Calculated properties

- GaPt$_{2}$Fe(100) (I4/mmm, tetragonal), 5.8 Å film: r2SCAN (remark: doubtful: the run may have ended in a false, metastable or unconverged electronic or spin state) net magnetic moment 0.85 μB/atom
- Ni$_{2}$Co$_{2}$Fe(10$\bar{1}$1) (R$\bar{3}$m, rhombohedral), 4.2 Å film: r2SCAN net magnetic moment 1.64 μB/atom
- Ni$_{3}$Ba(11$\bar{2}$0) (R$\bar{3}$m, rhombohedral), 6.1 Å film: r²SCAN+rVV10 net magnetic moment 0.43 μB/atom
- Ni$_{7}$Fe$_{2}$(0001) (P$\bar{3}$1m, trigonal), 12.0 Å film: BEEF-vdW net magnetic moment 1.11 μB/atom
- TiTbSi (P4/nmm, tetragonal): PBEsol net magnetic moment 2.05 μB/atom
- VScO$_{3}$(11$\bar{2}$0) (R$\bar{3}$, rhombohedral), 7.7 Å film: HSE06 net magnetic moment 0.40 μB/atom
- Zn$_{5}$Pt$_{6}$Mn(010) (Cmmm, orthorhombic), 6.0 Å film: r2SCAN (remark: not the ground state) net magnetic moment 0.39 μB/atom
- FeNi5 (Cmmm), (010) surface, 5.2 Å film: HSEsol net magnetic moment 1.26 μB/atom
- Nb$_{2}$FeBa$_{3}$O$_{9}$ (P$\bar{3}$m1, trigonal): AM05 net magnetic moment 0.07 μB/atom
- Ga$_{2}$Mn$_{2}$Se$_{5}$ (P$\bar{3}$m1, trigonal), two-dimensional structure, 2 layers: r²SCAN+rVV10 (remark: not the ground state) net magnetic moment 1.11 μB/atom
- Ni$_{2}$Co(001) (Immm, orthorhombic), 11.0 Å film: PBEsol net magnetic moment 1.02 μB/atom
- Ni$_{4}$Te$_{3}$SO$_{4}$ (I4mm, tetragonal): OFR2 net magnetic moment 0.22 μB/atom
- CoC$_{4}$N$_{2}$H$_{4}$Cl$_{2}$ (Cmmm, orthorhombic): EV93 net magnetic moment 0.23 μB/atom
- Ni$_{2}$Pt$_{3}$Co (C2/m, monoclinic): r²SCAN+rVV10 net magnetic moment 0.81 μB/atom
- 1T-CrTe$_{2}$ (P$\bar{3}$m1, trigonal): r²SCAN+rVV10 net magnetic moment 0.85 μB/atom; vs experimental value: saturation moment per atom = 0.5667 μB
- Mn2VS4 (C2/m), (001) surface, 10.4 Å film: HSE06 net magnetic moment 1.29 μB/atom
- V$_{3}$Se$_{4}$ (C2/m, monoclinic): PBEsol net magnetic moment 0.27 μB/atom
- CoIr(001) (I4$_{1}$/amd, tetragonal), 9.3 Å film: r2SCAN net magnetic moment 1.13 μB/atom
- NiCo$_{2}$AgF$_{8}$(100) (Cmmm, orthorhombic), 9.9 Å film: PBEsol (remark: not the ground state) net magnetic moment 0.75 μB/atom
- Mo$_{2}$BaF$_{8}$ (Immm, orthorhombic): r2SCAN (remark: not the ground state) net magnetic moment 0.55 μB/atom
- FeTi2O5 (Cmcm), (001) surface, 10.0 Å film: HISS net magnetic moment 0.50 μB/atom
- Co$_{5}$Fe (P$\bar{6}$2m, hexagonal): r2SCAN net magnetic moment 1.87 μB/atom
- Li14Mn2O9 (P-3): PBEsol net magnetic moment 0.40 μB/atom
- CdCo2F6 (P-31m), (10-10) surface, 9.0 Å film: HSEsol net magnetic moment 0.67 μB/atom
- MnKCl$_{3}$(100) (P4/mbm, tetragonal), 6.9 Å film: r2SCAN (remark: not the ground state) net magnetic moment 1.00 μB/atom
- Cd$_{4}$Al$_{2}$Fe (C2/m, monoclinic): PBEsol net magnetic moment 0.16 μB/atom
- Ni$_{2}$SrF$_{6}$(11$\bar{2}$0) (P$\bar{3}$1m, trigonal), 5.2 Å film: r²SCAN+rVV10 net magnetic moment 0.44 μB/atom
- IrCoGe2 (P4/mmm): r2SCAN net magnetic moment 0.23 μB/atom
- Co(0001) (P6/mmm, hexagonal), 10.4 Å film: PBEsol net magnetic moment 1.66 μB/atom
- zircon-type CrLuO$_{4}$(110), 4.9 Å film: HSE06 net magnetic moment 0.17 μB/atom
- FeSc$_{3}$C$_{4}$(010) (Immm, orthorhombic), 6.5 Å film: HSE06 net magnetic moment 0.28 μB/atom
- AlVF$_{5}$(001) (Immm, orthorhombic), 11.3 Å film: r²SCAN+D3(BJ)-ATM net magnetic moment 0.43 μB/atom